Calculated properties

Crystal, Space group, Case, Functional, Remark, Result, experiment
tricalcium tungstate, "R3̄, #148", biaxially strained by -2% in the (0001) plane, r2SCAN, -, volume per atom 14 Å³/atom, unstrained Ca3WO6 (P21/c): volume 12.91 Å³/atom (diffraction)
indium gallium nitride (In₃Ga₅N₈), "Pm, #6", -, LDA, -, electron effective mass 0.11 m₀, -
GaIn₄As₂P₃, "I4̄m2, #119", -, PBEsol, -, volume per atom 26 Å³/atom, -
hafnium zirconate, "Pmmn, #59", -, HSE06@PBE, -, calculated band gap 6.2 eV, -
cubic perovskite strontium cobaltate, "Pm3̄m, #221", nonmagnetic calculation, MS2, -, E − E(FM start) 78.10 meV per Co atom, -
niobium tungsten sulfide (NbWS₄), -, two-dimensional (2D) nanosheet, PBEsol, without LO-TO splitting, highest Γ-point phonon frequency 402 cm-1, -
zinc orthosilicate-II, -, -, PBEsol, without LO-TO splitting, highest Γ-point phonon frequency 909 cm-1, -
Ga₂NP, "P3m1, #156", "+2.4% strain along the [0001] axis, no transverse cell relaxation", WC, -, electronic DOS in a window of about ±0.2 eV centered on the Fermi energy 0.095 states/eV per atom, -
Pb2HfZrO6, P4/mmm, at 9 GPa, PBEsol, without LO-TO splitting, highest Γ-point phonon frequency 828 cm-1, -
indium aluminum oxide (InAlO₃), "R32, #155", biaxially strained by +1% in the (101̄0) plane, HSE06@PBE, -, calculated band gap 4.1 eV, -
α-silver antimony disulfide, "C2/c, #15", -, PET-OMAD-S (machine-learned potential), -, volume per atom 22 Å³/atom, volume 23.17 Å³/atom (diffraction)
lead titanium oxide, "Pm3̄m, #221", using the PbZrO₃ cell parameters, optB88-vdW, -, isotropic Poisson ratio (VRH) 0.229; longitudinal wave velocity of the polycrystalline aggregate 4.691 km/s; transverse elastic wave velocity in the polycrystal 2.782 km/s; Debye temperature Θ_D from the average sound velocity 374.6 K, "unstrained PbTiO3 (phase not stated): Poisson's ratio 0.2 (approximate, ceramic with PbTiO3 main phase); unstrained PbTiO3 (P4mm): Debye temperature 337 K (polycrystal, calorimetric, specific heat)"
Hf2WVO8, Cmmm, "+2% biaxial strain in the (100) plane, other dimensions held", r2SCAN, -, electronic DOS in a window of about ±0.4 eV centered on the Fermi energy 0.311 states/eV per atom; spin polarization around the Fermi energy 69.22 %; largest local spin magnetic moment μ_spin 2.012 μB; energy relative to the unstrained structure 15.22 meV/atom; average in-plane stress (σ_xx + σ_yy)/2 (tensile > 0) 9.819 GPa, -
rocksalt lithium bromide, "Fm3̄m, #225", -, r2SCAN, -, calculated band gap 6.0 eV, band gap 7.6 eV
Zn5S4Se, I-4m2, -, optB88-vdW, -, m_h* (harmonic average over directions) 0.372 m₀, -
La-Cu compound LaCu, "Pm3̄m, #221", -, vdW-DF-C09, -, volume per atom 22 Å³/atom, -
Sn₂CGe, "P4̄m2, #115", -, PBE, -, volume per atom 23 Å³/atom, -
ScAl3O6, P-3m1, at 8 GPa, TPSS, -, electron effective mass 1.84 m₀, -
Rh-Bi compound RhBi₂, "P2₁/c, #14", biaxially strained by -3% in the (001) plane, r2SCAN, -, first-shell Rh bond distance (max.) 2.791 Å; lattice strain perpendicular to the (001) planes 2.699 %, -
α-Ti₃C₂Si, -, biaxially strained by +3% in the (0001) plane, LDA, -, electronic DOS in a window of about ±0.4 eV centered on the Fermi energy 0.325 states/eV per atom, -
V₄S₃Se₂Te₃, "P3m1, #156", -, PBE+D3(BJ), -, net magnetic moment μ 0.3 μ_B/atom, -
Cd6TeS3Se2, Cm, -0.5% biaxial strain in the (001) plane, r2SCAN, -, lattice parameter a 15.80 Å; b-axis length 4.284 Å; unit-cell parameter c 10.26 Å; calculated density 5.236 g/cm^3; mean nearest-neighbour distance 2.597 Å; shortest S–X distance (X in the first shell) 2.549 Å, -
B2 nickel monoaluminide, "Pm3̄m, #221", uniaxial strain ∥ [110]: -2%, EAM (force field), -, volume per atom 11 Å³/atom, unstrained NiAl (Pm-3m): volume 11.96 Å³/atom (diffraction)
aluminum orthophosphate, "I4̄2m, #121", -, rev-vdW-DF2, -, formation energy per atom -2.5 eV/atom, "AlPO4 (P3221): formation enthalpy -1734 kJ/mol (298.15 K, HF solution calorimetry of Juza et al.)"
Cd₄TeS₃, "P4̄3m, #215", -, PBEsol, -, lowest q = 0 optical phonon frequency ν_opt (minus sign if imaginary) 46.19 cm-1, -
tantalum niobium oxide (Ta₃NbO₁₀), "Pm, #6", biaxially strained by -3.6% in the (001) plane, PBEsol, -, lattice parameter a 6.557 Å; b-axis length 3.722 Å; unit-cell parameter c 7.736 Å; calculated density 7.086 g/cm^3; mean nearest-neighbour distance 1.903 Å; shortest O–X distance (X in the first shell) 1.869 Å, -
CaB₂PtO₆, "R3̄, #148", -, PBE, -, formation energy per atom -2.1 eV/atom, -
ScAlO3, I4/mcm, -, PBEsol, -, formation energy per atom -3.2 eV/atom, -
Al₂Ga₄N₅Sb, "Pm, #6", -, PBEsol, -, formation energy per atom -0.4 eV/atom, -
R8 germanium, -, biaxially strained by +2% in the (0001) plane, GFN1-xTB (tight binding), -, calculated band gap 0.0 eV, -
mercury cadmium telluride (HgCdTe₂), "R3m, #160", -, r2SCAN, -, C33 66.26 GPa; C44 11.93 GPa; isotropic Poisson ratio (VRH) 0.345; longitudinal wave velocity of the polycrystalline aggregate 2.966 km/s; transverse elastic wave velocity in the polycrystal 1.442 km/s; Debye temperature Θ_D from the average sound velocity 147.0 K, -
tungsten molybdenum selenide (WMoSe₄), "P6̄m2, #187", -, HSE06@PBE, -, calculated band gap 1.2 eV, "Mo0.5W0.5Se2 (monolayer, P63/mmc): optical gap 1.57 eV (monolayer, 300 K, photoluminescence)"